At the PBEsol level, LuCoGaO4 [Cm] (at 3 GPa) shows a volume per atom of 11.6 A^3/atom.
At the HSE06 level, Zn4MnSe4Te [I-4] shows a volume per atom of 24.8 A^3/atom.
According to PBEsol, Fr2NiH4 (francium nickel hydride) [I4/mmm] (at 4.5 GPa) has a volume per atom of 18.4 A^3/atom.
According to HISS, HfRu5Si4 [P4/mmm] has a volume per atom of 12.9 A^3/atom.
At the r2SCAN+rVV10+SOC level, C10H9BrClNO2 [P21] (at 2 GPa) shows a volume per atom of 9.5 A^3/atom. Experiment gives C10H9BrClNO2 (P21) at ambient pressure a volume of 10.69 Å³/atom (110 K, diffraction).
At the PET-MAD-S 1.6 (machine-learned potential) level, zinc hexafluorotitanate [R-3] shows a volume per atom of 12.9 A^3/atom.
At the PBEsol level, BeLi2SiTe4 [P1] shows a volume per atom of 28.3 A^3/atom.
At the SevenNet-0 (machine-learned potential) level, PuCl3 [P63/m] shows a volume per atom of 25.5 A^3/atom. In experiments on it, the volume is 24.99 Å³/atom (diffraction).
According to PBEsol, Pd2NiIn4 [R-3m] has a volume per atom of 19.8 A^3/atom.
At the PET-OMat-S (machine-learned potential) level, RhPtCuAl3 [Pmm2] shows a volume per atom of 16.8 A^3/atom.
According to EAM (force field), intermetallic Ni3Cu7 [C2/m] (biaxially strained by +2% in the (010) plane) has a volume per atom of 11.9 A^3/atom.
At the rev-vdW-DF2 level, HgN6 (mercury nitride) [P21/c] (biaxially strained by -0.75% in the (100) plane) shows a volume per atom of 16.7 A^3/atom.